Within SevenNet-0 (machine-learned potential), Cu2O in Pn-3m is found to have a V/N of 13.1 A^3/atom. Experimentally, it has a volume of 12.97 Å³/atom (diffraction). cubic Ni₂AuSn in Fm3̄m was studied in rSCAN, where its V/N equals 14.4 A^3/atom. Within GGA-PBEsol, orthorhombic Mn₂FeCo in Immm (under biaxial strain of +1.6% in the (001) plane) is found to have a V/N of 10.9 A^3/atom. orthorhombic MgSnO₂ in Pmn2₁ was studied in GGA-PBEsol, where its V/N equals 14.6 A^3/atom. C54-TiSi₂ (-2% strain applied along the [001] axis) was studied in PET-OMat-S (machine-learned potential), where its V/N equals 14.0 A^3/atom. Experiment gives unstrained TiSi2 (Fddd) a volume of 14.14 Å³/atom (diffraction). trigonal ordered W₀.₅Mo₀.₅SSe in P3m1 (under biaxial strain of -1% in the (0001) plane) was studied in PET-OMat-S+D3(BJ) (machine-learned potential), where its V/N equals 18.4 A^3/atom. Cu2PbSnTe4 in I-4 (+2.4% biaxial strain in the (100) plane) was studied in GGA-PBEsol, where its V/N equals 32.0 A^3/atom. W3MoS4Se4 in Cm (+1.6% biaxial strain in the (100) plane) was studied in SevenNet-l3i5+D3(BJ) (machine-learned potential), where its V/N equals 19.0 A^3/atom. hexagonal In₇Sn in P6̄m2 was studied in GGA-PBEsol, where its V/N equals 25.6 A^3/atom. rhombohedral ordered Cs₀.₅Li₀.₅Ta₀.₅Nb₀.₅O₃ in R3m was studied in MACE-MPA-0 (machine-learned potential), where its V/N equals 14.2 A^3/atom. low cristobalite (SiO₂) (under biaxial strain of +2% in the (110) plane) was studied in non-SCC DFTB (tight binding), where its V/N equals 14.1 A^3/atom. Experiment gives unstrained SiO2 (P41212) a volume of 14.27 Å³/atom (296 K, diffraction). tetragonal ScNbO₄ in P4̄m2 was studied in MACE-MPA-0 (machine-learned potential), where its V/N equals 10.9 A^3/atom.